Simulation summary

Formula & Space group & System & Method & Remark & Calculated electronic band gap [eV] & measured \\
\hline
hexagonal close-packed Ar & - & 1 GPa & DFT (LDA) & - & 8.61 & Ar (fcc, Fm-3m) at ambient pressure: band gap 14.2 eV \\
KAgC2N2 & R-3m & - & TASK & - & 4.75 & - \\
Mg2Pb3S3Se2 & Imm2 & - & DFT-HSE06 & - & 1.07 & - \\
CaB2F8 & P-3m1 & - & DFT-HSE06 & - & 10.32 & - \\
Ga6TeSe2S3 & P3m1 & - & BEEF-vdW & - & 0.00 & - \\
In2AlAs3 & Cm & in the unit cell of In2AlSb3 & DFT-HSE06 & - & 0.00 & - \\
NbFe2Ni8 & C2/m & - & DFT-HSE06 & - & 0.00 & - \\
Hg2Zn3S2Se3 & Imm2 & - & DFT-PBEsol & doubtful: the gap is so narrow that the bands may be crossed or inverted & 0.10 & - \\
PbCd3SeTe3 & Pmm2 & ε_biax = +1% in the (001) plane, all other strains zero & HLE17 & - & 1.63 & - \\
PbSnSTe & P2/m & - & AM05 & - & 0.00 & - \\
Cs2SiF6 & Fm-3m & in the unit cell of Cs2RuF6 & DFT-r2SCAN & - & 7.89 & - \\
Rb2AgCoCl6 & P-3m1 & - & B3LYP & - & 2.75 & - \\
Ba3GeO & Pnma & +1.2% shear strain between [001] and [100] & evGW0@PBEsol & - & 0.42 & unstrained Ba3GeO (orthorhombic inverse perovskite, Pnma): band gap 0.58 eV (ceramic, 300 K, diffuse reflectance) \\
C8H6Se2 & P21/c & in the unit cell of C8H6S2 & DFT-PBEsol & - & 2.21 & - \\
Ca4Ni4Al & C2/m & ε_biax = +1.5% in the (010) plane, all other strains zero & r2SCAN+rVV10 & - & 0.00 & - \\
Mn2GeBr6 & C2/m & - & DFT (LDA) & - & 1.67 & - \\
HfNb4C5 & R-3m & - & DFT-HSE06 & - & 0.00 & - \\
Cr4AgHgSe8 & F-43m & two-up, two-down spin sequence & WC & - & 0.00 & - \\
ordered Ge1.5Si1.5N4 & R3 & under uniaxial strain of -3% in the [0001] direction & DFT-HSE06 & - & 4.74 & - \\
hexagonal Al4SiC4 & - & - & r2SCANh & - & 2.04 & band gap 2.5 eV (hexagonal wurtzite-type Al4SiC4, phase modulated spectroscopic ellipsometry) \\
HfTaW2Ge2 & P4mm & in the unit cell of HfTaV2Ge2 & DFT-PBEsol & - & 0.00 & - \\
VCl3 & - & two-dimensional crystal & DFT-r2SCAN & doubtful: the cells may be in different spin or electronic states, so their differences needn't come from the stated change & 0.54 & - \\
TlPbI3 & Cmcm & - & HSE06@PBE & - & 2.73 & band gap 2.3 eV (indirect) \\
P2S3 & Pnma & - & PBE0 & - & 2.07 & - \\